Calculated properties

1. Hf2ZrAlC4 (Pmmm): r²SCAN+SOC mean atomic volume 12.1 Å³ per atom
2. Ga3P2As (#156), -0.75% biaxial strain in the (0001) plane: MS2 mean atomic volume 21.2 Å³ per atom
3. BaMgAsF (P4/nmm): DFT-HSE06 mean atomic volume 23.3 Å³ per atom
4. InGaBAlP4 (#6): DFT-r2SCAN mean atomic volume 19.3 Å³ per atom
5. In4Ga3P3As4 (#160): DFT-PBEsol mean atomic volume 24.6 Å³ per atom
6. 4H-Ag (#194): DFT (LDA) mean atomic volume 16.1 Å³ per atom [experiment: volume 18.04 Å³/atom (diffraction)]
7. intermetallic Ti4CuAg (#123): DFT-PBEsol mean atomic volume 15.7 Å³ per atom
8. Zn4SSe2Te (#121): PET-OMAD-S (machine-learned potential) mean atomic volume 22.8 Å³ per atom
9. zinc-blende InP (F-43m), +0.8% uniaxial strain along [110]: DFT-r2SCAN mean atomic volume 25.9 Å³ per atom [experiment: unstrained InP (F-43m): volume 25.27 Å³/atom (diffraction)]
10. magnesium cadmium mercury sulfide MgCdHgS3 (#8): DFT (LDA) mean atomic volume 23.8 Å³ per atom
11. ZrTe (P-6m2): vdW-DF-C09 mean atomic volume 23.9 Å³ per atom [experiment: volume 23.63 Å³/atom (diffraction)]
12. HfIr3 (Pm-3m): DFT (LDA) mean atomic volume 14.8 Å³ per atom [experiment: volume 15.23 Å³/atom (diffraction)]
13. NaLiTeO4 (#82), +0.8% uniaxial strain along [110]: PBEsol+D3(BJ) mean atomic volume 15.5 Å³ per atom
14. Ti6Al3C2N (#8): DFT-HSE06 mean atomic volume 13.4 Å³ per atom
15. In7As2Sb5 (R3m): DFT-PBEsol mean atomic volume 32.8 Å³ per atom
16. palladium telluride PdTe (#160): DFT-PBEsol mean atomic volume 22.0 Å³ per atom [experiment: PdTe (P63/mmc): volume 21.17 Å³/atom (diffraction)]